First-principles data

We ran DFT-r2SCAN on Hf2TiB6 [P6/mmm, No. 191] and found that its V/N is 9.5 Å³ per atom.

We ran LDA+SOC on Pt [P63/mmc, No. 194] and found that its electronic DOS in a window of about ±0.2 eV centered on the Fermi energy is 1.581 states/eV per atom and its average Fermi velocity is 3.188 10⁵ m/s.

We ran DFT-HSE06 on CuTaSi2 [P4/nmm, No. 129] (on the lattice of HfCuSi2) and found that its wavenumber of the lowest-lying optical phonon at the Brillouin zone centre (negative if imaginary) is 88.99 cm^-1.

When NbReMo2Se8 [Pmm2] (-1.5% biaxial strain in the (010) plane) is calculated with r2SCAN+rVV10, the wavenumber of the lowest-lying optical phonon at the Brillouin zone centre (negative if imaginary) is 28.16 cm^-1.

We ran DFT-HSE06 on HfOSe [P4/nmm] and found that its computed band gap is 1.75 eV.

We ran DFT-r2SCAN on InAuAg2 [P4/mmm, No. 123] (on the lattice of Pd2AuIn) and found that its computed band gap is 0.00 eV.

When Rh3Ru [Cmmm, No. 65] is calculated with DFT-HSE06, the formation enthalpy is 0.04 eV atom⁻¹.

We ran DFT-PBEsol on Sr2CaSb2 [P-3m1, No. 164] and found that its wavenumber of the lowest-lying optical phonon at the Brillouin zone centre (negative if imaginary) is 69.58 cm^-1.

We ran HSEsol+SOC on Cd5Se3Te2 [R3m, No. 160] and found that its computed Eg^dir is 0.564 eV. Experiment gives CdSe0.6Te0.4 (hexagonal, P63mc) a band gap of 1.55 eV (film, optical absorption).

When SiC [Amm2, No. 38] is calculated with DFT-PBEsol, the ρ is 3.129 g/cm^3, the mean distance to the closest neighbouring atom is 1.827 angstrom, the a is 2.907 angstrom, the b lattice parameter is 6.468 angstrom, the unit-cell parameter c is 9.054 angstrom and the mean bond length between the C site and its 4 nearest neighbours is 1.822 angstrom. Experimentally, SiC (hexagonal, P63mc) has a density of 3.2 g/cm³ (300 K).

When Cu8NiCo [P2/m, No. 10] is calculated with DFT-r2SCAN, the V/N is 11.3 Å³ per atom.

When In6P3As2Sb [P3m1, No. 156] is calculated with DFT-PBEsol, the V/N is 27.8 Å³ per atom.

We ran DFT-r2SCAN on ScGe [P21/m, No. 11] and found that its V/N is 19.1 Å³ per atom.

We ran DFT-r2SCAN on AuZr2As4 [P-4m2, No. 115] and found that its V/N is 19.6 Å³ per atom.

When LaSbAs2O8 [I-4, No. 82] is calculated with DFT-HSE06, the computed band gap is 4.32 eV.

We ran r2SCAN+D3(BJ)-ATM on MgMoO4 [C2/c] and found that its harmonic average of the effective mass of holes over crystal directions is 2.834 mₑ.